| compound | symmetry | case | theory | remark | result | lab value |
|---|---|---|---|---|---|---|
| Rb$_{2}$SeBr$_{6}$ | Fm$\bar{3}$m | - | PBEsol | - | density 4.224 g/cm³; average nearest-neighbour interatomic distance 2.821 angstrom; a-axis length 10.47 angstrom; mean Rb-site bond distance (CN = 12) 3.701 angstrom | - |
| SnSi$_{2}$Ge$_{3}$ | Imm2 | (001) biaxial strain, ε = -2.4% | PBE | - | atomic volume 23.6 A^3/atom | - |
| Hf$_{2}$SnS$_{3}$Se$_{3}$ | - | 2D sheet, under an in-plane biaxial strain of -1.5% | PBE | - | directional harmonic mean hole mass ⟨1/m$_{h}$*⟩⁻¹ 0.228 m0; E$_{strain}$ 4.866 meV per atom; avg. in-plane σ$_{2D}$ (tension > 0) -1.300 N/m | - |
| rhombohedral perovskite lanthanum chromium oxide | - | - | PBE | - | magnetic moment per atom 0.00 Bohr magnetons per atom | - |
| HfTa$_{2}$Nb$_{2}$C$_{5}$ | P1 | P1 atomic arrangement | AM05 | doubtful: it includes the strain energy of another functional's geometry | ΔH$_{f}$ -0.76 eV atom⁻¹ | - |
| InGaAl2O6 | Cm | +3% biaxial strain in the (010) plane | MACE-MPA-0 (machine-learned potential) | - | E$_{strain}$ 18.88 meV per atom; mean biaxial stress (tension positive) 8.628 GPa | - |
| AlB$_{3}$N$_{2}$P$_{2}$ | P3m1 | - | r²SCAN+rVV10 | - | density of states N(E) averaged over approximately E$_{F}$ ± 0.2 eV 0.218 states/eV per atom | - |
| wurtzite SiGe | P63mc | - | PBE0 | - | calculated E$_{g}$^dir 1.780 eV | - |
| TlAsSi$_{2}$N$_{4}$ | I$\bar{4}$ | under 4 GPa | PBEsol | - | a-axis length 4.939 angstrom; c 8.035 angstrom; density 6.633 g/cm³; average nearest-neighbour interatomic distance 1.899 angstrom; mean Si-site bond distance (CN = 4) 1.733 angstrom | - |
| boron nitride (BN) | - | 2D sheet | LAK | without LO-TO splitting | highest optical phonon frequency at Γ 1372 cm^-1 | - |
| Ba$_{3}$AlAs$_{3}$ | Cmce | - | PBE | - | atomic volume 33.5 A^3/atom | volume = 32.33 Å³/atom (200 K, diffraction) |
| gamma-GeTe | Pnma | - | rev-vdW-DF2 | - | energy difference ΔE vs. the rock salt (B1) structure -0.04 meV per atom | - |
| MoGeSi | I4mm | uniaxially strained by +1.5% along [110] | PBE | - | atomic volume 14.6 A^3/atom | - |
| C1b NiMnSb | - | uniaxially strained by +2.4% along [001] | PBE | - | magnetic moment per atom 1.33 Bohr magnetons per atom | unstrained NiMnSb (C1_b half-Heusler, F-43m): saturation moment per atom = 1.33 μB |
| B$_{3}$As$_{2}$Sb | P3m1 | uniaxially strained by -1.6% along [0001] | PBEsol | without LO-TO splitting | highest optical phonon frequency at Γ 713 cm^-1 | - |
| InSbI$_{6}$ | R3 | - | HSE06@PBE | - | calculated band gap 1.98 eV | - |
| Cs$_{2}$Sn$_{2}$Br$_{3}$I$_{3}$ | Pmmm | - | PBE | - | ΔH$_{f}$ -1.18 eV atom⁻¹ | - |
| PbSnSe$_{2}$Te | - | 2D sheet | optB86b-vdW | doubtful: it includes the strain energy of another functional's geometry | ΔH$_{f}$ -0.20 eV atom⁻¹ | - |
| MgGeNSb | P3m1 | - | PBE | - | atomic volume 21.3 A^3/atom | - |
| gadolinia (Gd$_{2}$O$_{3}$) | P6/mmm | - | rigid-ion Morse (force field) | - | atomic volume 19.7 A^3/atom | Gd2O3 (Ia-3): volume = 15.80 Å³/atom (293 K, diffraction) |
| HgZnSn$_{2}$O$_{6}$ | R3 | - | SevenNet-0 (machine-learned potential) | - | ΔH$_{f}$ -1.31 eV atom⁻¹ | - |
| yttrium orthoaluminate (YAlO$_{3}$) | R3m | - | r²SCAN | - | density 5.428 g/cm³; average nearest-neighbour interatomic distance 1.961 angstrom; a-axis length 5.206 angstrom; c 6.409 angstrom; mean Y-site bond distance (CN = 3) 2.472 angstrom | YAlO3 (orthorhombic perovskite, Pnma): density = 5.35 g/cm³ |
| Ag$_{2}$In$_{2}$Si | Cm | - | PBEsol | - | density 8.073 g/cm³; average nearest-neighbour interatomic distance 2.800 angstrom; a-axis length 9.257 angstrom; b-axis lattice constant 4.114 angstrom; c 6.575 angstrom; β angle of the conventional unit cell 128.9 degrees | - |
| HgTe | F-43m | - | LDA | - | incompressibility 47 GPa | bulk modulus = 43 GPa (zincblende) |
| Ni$_{2}$RhAl$_{3}$ | P4/mmm | - | PBE | - | density 6.612 g/cm³; average nearest-neighbour interatomic distance 2.528 angstrom; a-axis length 2.930 angstrom; c 8.814 angstrom; mean Ni-site bond distance (CN = 8) 2.516 angstrom | - |
| TaWCN | R3m | uniaxially strained by +1.5% along [0001] | PBE | - | density of states N(E) averaged over approximately E$_{F}$ ± 0.2 eV 0.306 states/eV per atom; mean magnitude of the group velocity on the Fermi surface 6.817 10⁵ m/s | - |
| Ag2Cu3Al3 | C2/m | - | EAM (force field) | without LO-TO splitting | highest optical phonon frequency at Γ 276 cm^-1 | - |
| CuPt-type GaAs$_{0.5}$Sb$_{0.5}$ | - | uniaxially strained by -1% along [0001] | PBEsol | - | calculated band gap 0.00 eV | unstrained GaAs0.5Sb0.5 (alloy, F-43m): band gap = 0.81 eV |
| bismuth diselenide (BiSe$_{2}$) | C2/m | - | PBE+D3(BJ) | - | effective mass of electrons 0.21 m0 | - |
| AgCuAuSn | F-43m | - | MACE-MPA-0 (machine-learned potential) | without LO-TO splitting | highest optical phonon frequency at Γ 129 cm^-1 | - |
| BAlAsBi | R3m | - | PET-OMat-S (machine-learned potential) | - | ΔH$_{f}$ 0.19 eV atom⁻¹ | - |
| WMoSe2Te2 | P-6m2 | +0.5% biaxial strain in the (0001) plane | HSE06@PBE | doubtful: the step to a band edge, which was taken from another method's bands, may not hold here | calculated E$_{g}$^dir 1.249 eV | - |